First-principles data

When LiTaO3 (R3c) is measured, the band gap is 4.8 eV. When lithium tantalum oxide (LiTaO3) [Pnma] is calculated with DFT (PBEsol), the calculated Eg is 2.57 eV.

When PVO4 [Cmmm] (-1.2% biaxial strain parallel to (001)) is calculated with DFT (PBEsol), the magnetic moment per atom is 0.00 μ_B/atom.

We ran DFT (PBEsol) on sphalerite (ZnS) (-2% biaxial strain parallel to (111)) (remark: doubtful) and found that its half-trace of the in-plane stress tensor (compression negative) is -3.457 GPa.

When In2Al2N3P [Pmm2] is calculated with DFT (PBE), the near-Fermi-level density of states (DOS, window half-width ≈ 0.2 eV) is 0.077 states/eV per atom.

When lead tin oxide (Pb3SnO4) [P4mm] is calculated with HSE06@PBE, the calculated direct band gap is 2.687 eV.

We ran DFT (PBE) on ordered Mg0.5Zn0.5Se [P3m1] and found that its Debye temperature (elastic) is 249.9 K.

We ran HSE06@PBE on Rb3Cl2Br [P-6m2] and found that its calculated direct band gap is 5.352 eV.

When Ga2BAs3 [P3m1] (+2% biaxial strain parallel to (0001)) is calculated with DFT (PBE), the lattice strain perpendicular to the (0001) planes is -0.796 %.

We ran DFT (PBE) on Ti3Ru5RhAl3 [P4mm] (+3% uniaxial strain along [100]) and found that its unit-cell parameter c is 17.98 Å, its theoretical density is 8.041 g/cc, its mean NN distance is 2.622 Å, its shortest Ti–neighbor distance in the first coordination shell is 2.599 Å, its longest Ti bond length in the first coordination shell is 3.150 Å and its average transverse strain is -0.763 %.

We ran DFT (PBE) on cobalt antimonide (CoSb2) [Pa-3] and found that its lowest zone-centre optic mode frequency (negative when imaginary) is 44.31 cm-1.

When MoTeSe [R3m] (+3% biaxial strain parallel to (0001), zero out-of-plane strain) is calculated with MACE-MPA-0+D3(BJ) (machine-learned potential), the energy difference ΔE with respect to the unstrained lattice is 20.29 meV per atom and the half-trace of the in-plane stress tensor (compression negative) is 4.721 GPa.

When Sc5Ga2N7 [R-3m] (+1.5% biaxial strain in the (0001) plane) is calculated with DFT (PBE), the volume is 11.3 A^3/atom.

When ruthenium oxide (RuO4) [C2/c] (+1.5% biaxial strain parallel to (100), zero out-of-plane strain) is calculated with PET-MAD-S 1.6+D3(BJ) (machine-learned potential), the energy difference ΔE with respect to the unstrained lattice is 0.611 meV per atom and the half-trace of the in-plane stress tensor (compression negative) is 0.415 GPa.

When TiGeC2 [P63mc] (+0.8% biaxial strain in the (0001) plane) is calculated with DFT (PBEsol), the volume is 12.8 A^3/atom.

We ran SevenNet-0 (machine-learned potential) on the Lu-Hg-Sn compound LuHgSn [F-43m] and found that its vL (polycrystal) is 2.622 km s⁻¹, its transverse elastic wave velocity in the polycrystal is 0.602 km s⁻¹ and its Debye temperature (elastic) is 68.52 K.

We ran DFT (PBE) on PbHg3SeTe3 [P4/mmm] (external pressure of 1.5 GPa) and found that its calculated Eg is 0.00 eV.

We ran DFT (PBE) on GeSi4C5 [R3m] (on the lattice of SnSi4C5) and found that its mean NN distance is 1.949 Å and its Ge-site bond length averaged over the 4 nearest neighbours is 2.005 Å.

We ran DFT (PBE) on Ni5S8 [C2/m] (+2% biaxial strain in the (001) plane) and found that its near-Fermi-level density of states (DOS, window half-width ≈ 0.4 eV) is 0.587 states/eV per atom, its energy difference ΔE with respect to the unstrained lattice is 4.309 meV per atom and its half-trace of the in-plane stress tensor (compression negative) is 2.281 GPa.

In the lab, Fe3Pd (Pm-3m) shows a volume of 13.91 Å³/atom (diffraction). When the Fe-Pd compound Fe3Pd [P-3m1] is calculated with DFT (PBEsol), the volume is 12.4 A^3/atom.

We ran r2SCAN meta-GGA on the Ni-Cu-In compound NiCu7In4 [P-3m1] (external pressure of 16 GPa) and found that its ΔV/V is -9.752 %.

We ran DFT (PBEsol) on Tl3AsS3 [R3m] (external pressure of 1.5 GPa) and found that its ΔV/V is -5.038 %.

Experimentally, PbSb2O6 (P-31m) has a volume of 14.54 Å³/atom (diffraction). We ran PET-OMat-S (machine-learned potential) on PbSb2O6 [R-3m] and found that its volume is 13.5 A^3/atom.

When Hf3ZrN4 [C2/m] (-3% uniaxial strain along [010]) is calculated with DFT (PBEsol), the calculated Eg is 0.00 eV.

When NbW2Mo3S6Se6 [P-62m] (-1.5% strain applied along the [0001] axis) is calculated with rev-vdW-DF2, the cell parameter a is 5.660 Å, the unit-cell parameter c is 12.35 Å, the theoretical density is 6.859 g/cc, the mean NN distance is 2.479 Å, the shortest W–neighbor distance in the first coordination shell is 2.424 Å and the longest W bond length in the first coordination shell is 2.424 Å.